DFT results

When 27R-silicon carbide (uniaxial strain ∥ [1-100]: -3%) is calculated with DFT-r2SCAN, the volume is 10.1 Å³ per atom. As measured, unstrained SiC (27-layer polytype, R3m) has a volume of 10.34 Å³/atom (diffraction). When AlGa2P2Sb [Cm, monoclinic] is calculated with TASK, the mean electron mass is 0.26 electron masses. We ran DFT-r2SCAN on Ti2VSi3 [Amm2] (remark: without LO-TO splitting) and found that its top optical phonon is 416 cm⁻¹. When D022 Pd3Ta [I4/mmm, tetragonal] is calculated with DFT-PBEsol, the volume is 14.9 Å³ per atom. In experiments on it, the volume is 15.01 Å³/atom (diffraction). We ran PET-OMat-S (machine-learned potential) on AgAu3Zr2 [P4mm, tetragonal] and found that its energy of formation is -0.49 eV per atom. We ran HSEsol on D019 WCo3 [P63/mmc] (remark: doubtful) and found that its lowest optical phonon at the zone centre (negative if imaginary) is 108.5 cm⁻¹. We ran DFT-PBEsol on Na2Pb2S3 [C2/m, monoclinic] (uniaxial strain ∥ [001]: -0.75%) and found that its lowest optical phonon at the zone centre (negative if imaginary) is 44.62 cm⁻¹, its mean electronic relative permittivity is 6.788 and its long-wavelength refractive index (mean over directions) is 2.605. We ran mBEEF on YV2Ge2 [I4/mmm] and found that its density of states within about 0.2 eV of the Fermi level is 0.376 states/eV per atom. We ran SOGGA on PbSe2 [I4/mcm] (at 1 GPa) (remark: without LO-TO splitting) and found that its top optical phonon is 265 cm⁻¹. We ran DFT-HSE06 on MoNi2Ru [P4/mmm, tetragonal] and found that its elastic constant C13 is 202.5 GPa, its elastic constant C33 is 371.2 GPa, its elastic constant C44 is 159.8 GPa, its Poisson's ratio (Hill average) is 0.324, its longitudinal speed of sound in a polycrystal is 6.261 km/s and its transverse speed of sound in a polycrystal is 3.194 km/s. When MgZnGe2As4 [I-4] is calculated with HISS, the volume is 23.3 Å³ per atom. When SSc2Se3Zn [P1, triclinic] is calculated with PET-OMat-S (machine-learned potential), the energy of formation is -1.24 eV per atom. When Ge4Se3S [Cm] is calculated with DFT-PBEsol, the elastic Debye temperature is 141.1 K. When AgHg2InS4 [Cm, monoclinic] is calculated with DFT (LDA), the calculated band gap is 0.00 eV. We ran DFT-HSE06 on wurtzite aluminum antimonide (-0.75% biaxial strain parallel to (0001)) and found that its calculated smallest direct gap is 1.711 eV. In experiments on unstrained AlSb (zincblende, F-43m), the smallest direct gap is 2.3 eV (295 K, critical point E0, electroreflectance). We ran DFT-r2SCAN on ordered La2Si1.5Ge0.5O7 [Pm, monoclinic] and found that its hole mass (harmonic mean over directions) is 2.082 m_e. When LiNbCoAl [F-43m] is calculated with revPBE0, the calculated band gap is 1.57 eV. When Cl4CuIn [I-4, tetragonal] is calculated with DFT-PBEsol, the bulk modulus is 5 GPa. When InMn2P2 [Cmmm, orthorhombic] is calculated with PET-OMat-S (machine-learned potential) (remark: not the ground state), the lowest optical phonon at the zone centre (negative if imaginary) is -28.01 cm⁻¹. When TiMo3Si2C6 [P3m1] (+1.5% uniaxial strain along [0001], other dimensions held) is calculated with DFT-r2SCAN, the lowest optical phonon at the zone centre (negative if imaginary) is 50.92 cm⁻¹. We ran DFT-PBEsol on BeGeHgSe4 [I-4, tetragonal] (remark: doubtful) and found that its mean electronic relative permittivity is 9.936 and its long-wavelength refractive index (mean over directions) is 3.152. When LuO6PSr2 [Fm-3m, cubic] is calculated with r²SCAN+D3(BJ)-ATM (remark: doubtful: it includes the strain energy of another functional's geometry), the energy of formation is -3.15 eV per atom. When Cu2Ga2ScY [P-3m1, trigonal] is calculated with PET-OMAD-S (machine-learned potential), the lowest optical phonon at the zone centre (negative if imaginary) is 63.45 cm⁻¹. We ran DFT (LDA) on BCaN2Na [I-4m2, tetragonal] and found that its volume is 16.9 Å³ per atom. When BaLi4Pt2 [I4/mmm, tetragonal] is calculated with DFT-PBEsol, the energy of formation is -0.32 eV per atom. We ran DFT (LDA) on double perovskite barium zinc tungstate and found that its calculated band gap is 2.95 eV. We ran HSE12s on CaScSeS [R3m] and found that its calculated band gap is 0.00 eV. We ran MACE-MPA-0 (machine-learned potential) on OSr3Zn [Pm-3m, cubic] and found that its energy of formation is -1.14 eV per atom. When BeCdTe4Zn2 [Cm, monoclinic] is calculated with DFT-r2SCAN, the lowest optical phonon at the zone centre (negative if imaginary) is 38.78 cm⁻¹, the mean electronic relative permittivity is 7.558 and the long-wavelength refractive index (mean over directions) is 2.749. We ran AM05 on niobium trialuminide [P4/mmm, tetragonal] and found that its volume is 16.4 Å³ per atom. When TaRhNi2 [I-4m2] is calculated with DFT-HSE06 (remark: doubtful: it includes the strain energy of another functional's geometry), the energy of formation is -0.43 eV per atom. When Y2PtAg [Amm2] is calculated with DFT-r2SCAN, the resistivity at 300 K is 20.3 μΩ cm.